Computed values

Q: What does DFT (PBE) give for scheelite-type HfSiO4 (I41/a)?
A: The volume per atom is 10.0 Å³ per atom.
In the lab, HfSiO4 (I41/amd) shows a volume of 10.73 Å³/atom (diffraction).

Q: What does PBEsol+U give for half-Heusler lithium zinc arsenide (pressurized to 12 GPa)?
A: The volume per atom is 14.5 Å³ per atom.

Task: estimate the DFT (PBE) result for the cadmium zinc telluride Cd₂ZnTe₃ (I4̄m2).
Answer: volume per atom 33.8 Å³ per atom

Task: estimate the r2SCAN meta-GGA result for AlB2-type yttrium diboride.
Answer: volume per atom 12.1 Å³ per atom
Experimentally, YB2 (P6/mmm) has a volume of 12.12 Å³/atom (diffraction).

Q: What does DFT (PBEsol) give for the tantalum niobium phosphide TaNbP₂ (P6̄m2)?
A: The volume per atom is 15.5 Å³ per atom.

Task: estimate the Stillinger-Weber (force field) result for Zn₂STe (R3m) (+1.5% isotropic strain within the (0001) plane).
Answer: volume per atom 24.7 Å³ per atom

Task: estimate the DFT-LDA result for oldhamite (calcium sulfide) (-0.8% isotropic strain within the (111) plane).
Answer: volume per atom 21.5 Å³ per atom
In the lab, unstrained CaS (Fm-3m) shows a volume of 23.03 Å³/atom (diffraction).

Task: estimate the revPBE result for NbV intermetallic (Pm3̄m).
Answer: volume per atom 16.2 Å³ per atom

Task: estimate the r2SCAN meta-GGA result for AlCu intermetallic (Pmma).
Answer: volume per atom 13.0 Å³ per atom
Experiment gives AlCu (C2/m) a volume of 14.03 Å³/atom (diffraction).

Q: What does DFT (PBE) give for hexagonal close-packed lutetium (pressurized to 2 GPa)?
A: The volume per atom is 28.0 Å³ per atom.
Experiment gives Lu (P63/mmc) at ambient pressure a volume of 29.69 Å³/atom (diffraction).

Q: What does PET-MAD-S 1.6+D3(BJ) (machine-learned potential) give for calcite-type magnesium carbonate?
A: The volume per atom is 9.2 Å³ per atom.
Measurements on it find a volume of 9.31 Å³/atom (diffraction).

Q: What does PET-OMAD-S (machine-learned potential) give for Sn3PbO8 (Immm)?
A: The volume per atom is 12.7 Å³ per atom.